Calculated properties

Experimentally, unstrained GeO2 (hexagonal, quartz type, P3121) has a band gap of 6.6 eV. α-quartz GeO2 (+1.5% uniaxial strain along [1-100], other dimensions held) was studied in vdW-DF3-opt2, where its calculated minimum direct band gap equals 3.511 eV.
Within hybrid DFT (HSE06), Ba2GeO4 [Ama2] is found to have a calculated minimum direct band gap of 5.259 eV.
Within hybrid DFT (HSE06), InGa3Sb3As [R3m] (-3% uniaxial strain along [11-20], other dimensions held) is found to have a calculated minimum direct band gap of 0.575 eV.
Within DD-RSH-CAM, B4P3As [I-42m] (-3% uniaxial strain along [001]) is found to have a calculated minimum direct band gap of 1.477 eV.
CaLaLiSSe2 [Cmcm] was studied in hybrid DFT (HSE06), where its calculated minimum direct band gap equals 2.654 eV.
Within hybrid DFT (HSE06), Zn3SnCd6S2Te8 [P1] is found to have a calculated minimum direct band gap of 1.640 eV.
Within vdW-DF-C09, YAlCO [R-3m] (-0.8% uniaxial strain along [11-20]) is found to have a calculated minimum direct band gap of 1.013 eV.
Experiment gives SiC (cubic, F-43m) a smallest direct gap of 6.0 eV (300 K). moissanite-6H (SiC) (started as P63mc (form 1)) was studied in hybrid DFT (HSE06), where its calculated minimum direct band gap equals 4.124 eV.
Sr2HfSnO6 [Fm-3m] (at 10 GPa) was studied in LAK, where its calculated minimum direct band gap equals 5.796 eV.
C9H5N [P-1] (-0.75% biaxial strain in the (001) plane) was studied in HSE06+D3(BJ), where its calculated minimum direct band gap equals 3.929 eV.
Within DFT-PBEsol, MgHgZn2TeSe3 [Cm] (+1.5% biaxial strain in the (001) plane) is found to have a calculated minimum direct band gap of 0.799 eV.
Within r2SCAN0, C18H24N2O4 [P-1] is found to have a calculated minimum direct band gap of 2.481 eV.
Within hybrid DFT (HSE06), Cu2HgZrS2Te2 [C2] is found to have a calculated minimum direct band gap of 1.137 eV.
hexagonal HgO was studied in DD-PBE0, where its calculated minimum direct band gap equals 2.922 eV.
Experiment gives PbO (P4/nmm) a smallest direct gap of 2.84 eV (300 K, optical absorption). beta-PbO was studied in hybrid DFT (HSE06), where its calculated minimum direct band gap equals 3.231 eV.
Within hybrid DFT (HSE06), β-UCdO4 (+2.4% uniaxial strain along [001]) is found to have a calculated minimum direct band gap of 3.877 eV.
Measurements on GaP (P63mc) find a band gap of 2.19 eV (nanostructure, film, 10 K, photoluminescence excitation). Within B1WC, wurtzite GaP is found to have a calculated minimum direct band gap of 2.202 eV.
Within DFT (r2SCAN), Mg2Zn3SeSTe3 [C2221] is found to have a calculated minimum direct band gap of 2.149 eV.
Within hybrid DFT (HSE06), O3-NaScO2 is found to have a calculated minimum direct band gap of 6.553 eV and a harmonic mean of the directional hole effective masses of 0.972 m_0.
Within DFT (LDA), LiAgNaTaTe4 [P222] (on the lattice of LiAgCuTaTe4) is found to have a calculated minimum direct band gap of 0.845 eV.
InAl4PSb4 [I-4] (at 0.5 GPa) was studied in DFT-PBEsol, where its calculated minimum direct band gap equals 1.403 eV.
Within hybrid DFT (HSE06), Ti2Si3C5 [I-4m2] is found to have a calculated minimum direct band gap of 1.130 eV.
Within hybrid DFT (HSE06), NaHSe [P21/m] is found to have a calculated minimum direct band gap of 3.514 eV, a Hill-averaged shear modulus G_H of 7.21 GPa, a polycrystalline Young's modulus (Hill) of 19.10 GPa, a ν (Hill average) of 0.324, a longitudinal sound velocity v_l (polycrystalline) of 3.090 km/s and a polycrystalline transverse sound velocity of 1.578 km/s.
Within DFT (r2SCAN), La2Hf2O5Se2 [I4/mmm] (+0.75% biaxial strain in the (001) plane) is found to have a calculated minimum direct band gap of 2.347 eV.